tetragonal Ga7As5Sb2 (space group I-4m2, No. 119) by GFN1-xTB (tight binding) => volume per atom 25 Å^3/atom
tetragonal Ag4TiTe4 (space group I-42m, No. 121), biaxially strained by -1.5% in the (110) plane by r2SCAN+rVV10 => volume per atom 28 Å^3/atom
orthorhombic Cu2CdSnSe2Te2 (space group Fmm2, No. 42) by PBEsol+D3(BJ) => volume per atom 26 Å^3/atom
CaAgZnSi2 (space group I-4m2), +1.5% biaxial strain in the (001) plane by HSEsol => volume per atom 18 Å^3/atom
TbSH (space group P4/nmm) by r²SCAN => volume per atom 16 Å^3/atom
CdCuOS (space group P4/nmm), +1.5% biaxial strain in the (100) plane by SevenNet-0 (machine-learned potential) => volume per atom 16 Å^3/atom
trigonal Cu3O (space group P-31m, No. 162), at a pressure of 6 GPa by SevenNet-l3i5 (machine-learned potential) (remark: doubtful: it relaxed to a cell whose proportions differ from the given one's by over 8%) => volume per atom 10 Å^3/atom
Sr2TlTaO6 (space group Fm-3m) by BEEF-vdW => volume per atom 15 Å^3/atom
rhombohedral H3OI (space group R3m, No. 160) by rVV10 (remark: doubtful: it relaxed to a cell whose proportions differ from the given one's by over 8%) => volume per atom 16 Å^3/atom
HgZn3S3Se (space group P3m1) by Stillinger-Weber (force field) => volume per atom 22 Å^3/atom
monoclinic In4NSbAs2 (space group Pm, No. 6) by rMS-RPBEl => volume per atom 27 Å^3/atom
hexagonal lithium peroxide (space group P-6m2, No. 187), at a pressure of 8 GPa by PET-OMAD-S (machine-learned potential) => volume per atom 8 Å^3/atom; vs observed: LiO (P63/mmc) at ambient pressure: volume 8.47 Å³/atom (diffraction)